Crystal	Space group	Case	observed	Method	Remark	Result
monoclinic Ti2CrMn2Fe intermetallic	C2/m, no. 12	-	-	r2SCAN	doubtful; without LO-TO splitting	ω_max(Γ) 401 1/cm
rhombohedral RbPt2Se3 (rubidium platinum selenide)	R-3m, no. 166	on the lattice of CsPt2Se3	-	LDA	-	computed VBM–CBM gap 0.98 eV
trigonal Ti6O (titanium oxide)	P-31m, no. 162	+2.4% uniaxial strain along [0001]	unstrained Ti6O (P-31m): volume 15.43 Å³/atom (diffraction)	PBEsol	-	atomic volume 15.0 Å3/atom
monoclinic ordered Mg0.25Hg0.75Se0.25Te0.5S0.25	Pm, no. 6	-	-	PBEsol	-	lowest zone-center optical phonon frequency (negative if imaginary) 16.25 1/cm
ZrTe2	Fd-3m	-	-	SCAN	-	atomic volume 32.1 Å3/atom
monoclinic Ag2CdGeTeSe3	Cm, no. 8	-	-	PBEsol	-	arithmetic mean of the Voigt and Reuss shear moduli 14.48 GPa; Hill-averaged Young's modulus 39.66 GPa; frequency of the highest optical mode at Γ in the computed cell 254.6 1/cm; energy relative to the composition-weighted average of Ag2CdGeTe4 and Ag2CdGeSe4 in their I-42m forms 5.677 meV per atom; Poisson's ratio (Hill) 0.369; isotropic aggregate VP 3.445 km/s
rhombohedral BaPdGe2 (barium palladium germanide)	R-3m, no. 166	-	-	PET-OMat-S (machine-learned potential)	-	bulk modulus 58 GPa
rhombohedral ordered Cd0.75Hg0.25S0.5Se0.5	R3m, no. 160	+3.38% shear strain between [0001] and [11-20]	-	Stillinger-Weber (force field)	without LO-TO splitting	ω_max(Γ) 364 1/cm
Pb2TiNbO6	P4/mmm	-	-	PET-OMat-S (machine-learned potential)	-	lowest zone-center optical phonon frequency (negative if imaginary) -46.90 1/cm
Au6LiAg	Cmmm	-	-	PET-MAD-S 1.6 (machine-learned potential)	-	lowest zone-center optical phonon frequency (negative if imaginary) 49.60 1/cm
α-TiAu	-	+1.6% uniaxial strain along [001]	unstrained TiAu (Pm-3m): volume 17.23 Å³/atom (diffraction)	HSE06	-	atomic volume 16.8 Å3/atom
Hf2WTiSi4	Pmm2	-	-	MACE-MPA-0 (machine-learned potential)	doubtful: it relaxed to a cell whose proportions differ from the given one's by over 8%; without LO-TO splitting	ω_max(Γ) 328 1/cm
SnNbAsO6	P312	-	-	HISS	-	electron effective mass m* 0.84 m₀
tetragonal TiTaNb2Ge2 (titanium tantalum niobium germanide)	P4mm, no. 99	-	-	MS-B86bl	-	density of states N(E) averaged over approximately EF ± 0.2 eV 0.489 states/eV per atom
tetragonal SrNb2Cu2 intermetallic	I4/mmm, no. 139	-	-	HISS	-	density of states N(E) averaged over approximately EF ± 0.2 eV 0.842 states/eV per atom
trigonal Cs2AgRhH6 (cesium silver rhodium hydride)	P-3m1, no. 164	-	-	WC	without LO-TO splitting	ω_max(Γ) 1818 1/cm
tetragonal Ca4Pt2FeNiN2	I4/mmm, no. 139	-	-	r2SCAN	-	lowest zone-center optical phonon frequency (negative if imaginary) 37.03 1/cm
orthorhombic TiMoZnAl intermetallic	Pmmm, no. 47	-	-	r2SCAN	-	formation energy from the elements -0.28 eV/atom
Ti2GaAl	Fm-3m	-	-	HSE06	-	lowest zone-center optical phonon frequency (negative if imaginary) 201.3 1/cm
gamma-CuBr	F-43m	at 1 GPa	CuBr (F-43m) at ambient pressure: band gap 3.08 eV	HSE06	-	computed VBM–CBM gap 2.15 eV
rhombohedral hafnium(IV) selenide	R-3m, no. 166	at 0.5 GPa	-	r2SCAN+D3(BJ)	-	lowest zone-center optical phonon frequency (negative if imaginary) 105.2 1/cm; mean κ_lat (T = 300 K) 8.932 W/(m·K); κL (⊥ c, 300 K) 12.19 W/(m·K); c-axis component of the lattice thermal conductivity tensor at room temperature 2.426 W/(m·K); isotopically pure lattice thermal conductivity κ_pure at room temperature, averaged over x, y and z 9.015 W/(m·K)
hexagonal InSnSb (indium tin antimonide)	P63mc, no. 186	-	-	WC	doubtful	density of states N(E) averaged over approximately EF ± 0.2 eV 0.408 states/eV per atom
orthorhombic IrCu2Al4 intermetallic	Cmmm, no. 65	-	-	OFR2	-	density of states N(E) averaged over approximately EF ± 0.2 eV 0.239 states/eV per atom
trigonal Cu3Te2 (copper telluride)	P-3m1, no. 164	on the lattice of Ag3Te2	-	PBEsol+D3(BJ)	-	density of states N(E) averaged over approximately EF ± 0.2 eV 0.442 states/eV per atom
monoclinic ordered In0.25Ga0.25Al0.5P0.75As0.25	Cm, no. 8	-	-	PBEsol	without LO-TO splitting	ω_max(Γ) 417 1/cm
Rb2HgGeSe4	I-42m	-1.5% biaxial strain in the (100) plane	-	PBEsol	-	lowest zone-center optical phonon frequency (negative if imaginary) 32.90 1/cm; direction-averaged optical dielectric constant 6.261; mean long-wavelength refractive index 2.502
Ga3BP4	Cm	-	-	LDA	-	atomic volume 17.7 Å3/atom
monoclinic WTlOBr4	C2/m, no. 12	+1.6% biaxial strain in the (100) plane	-	optB88-vdW	-	density of states N(E) averaged over approximately EF ± 0.2 eV 0.894 states/eV per atom
In4P3N	P-43m	-	-	HSE06	doubtful	computed VBM–CBM gap 0.36 eV
W3Mo	R-3m	-	-	HSE06	-	density of states N(E) averaged over approximately EF ± 0.4 eV 0.370 states/eV per atom
tetragonal Ca2ZnO2ClBr	I4mm, no. 107	on the lattice of Sr2ZnO2ClBr	-	HISS	-	computed Eg^dir 5.568 eV
trigonal Ga2Al2AsBi3	P3m1, no. 156	on the lattice of Ga2Al2AsSb3	-	PBEsol	without LO-TO splitting	ω_max(Γ) 325 1/cm